{"formula": "Ti4NbRu5", "sg": "P4/mmm", "case": "(110) surface, 8.7 Å film", "xc": "hybrid DFT (HSE06)", "calculated energy band gap [eV]": 0.00}
{"formula": "AgCu3", "sg": "Imma", "case": "(001) surface, 22.1 Å film", "xc": "mBEEF", "calculated energy band gap [eV]": 0.00}
{"formula": "ordered Zr₀.₅Ti₀.₅O₂", "sg": "P-42₁m", "case": "(100) surface, 11.8 Å thick", "xc": "OFR2", "calculated energy band gap [eV]": 2.74, "observed": "bulk Zr0.5Ti0.5O2 (alloy, Pbcn): band gap = 3.65 eV (diffuse reflectance at room temperature)"}
{"formula": "SrMg₂Sn₂", "sg": "P4/nmm", "xc": "HISS+SOC", "calculated energy band gap [eV]": 0.00}
{"formula": "FrCdP", "sg": "P4/nmm", "case": "(100) surface, 11.2 Å thick", "xc": "HSEsol+SOC", "calculated energy band gap [eV]": 0.64}
{"formula": "ZrCu₃", "sg": "P6₃/mmc", "case": "(0001) surface, 4.2 Å thick", "xc": "hybrid DFT (HSE06)", "calculated energy band gap [eV]": 0.00}
{"formula": "Mn2Au3Al", "sg": "P4mm", "xc": "hybrid DFT (HSE06)", "calculated energy band gap [eV]": 0.00}
{"formula": "AgHg₂InS₄", "sg": "Cm", "case": "(010) surface, 10.3 Å thick", "xc": "DFT (PBEsol)", "calculated energy band gap [eV]": 0.87}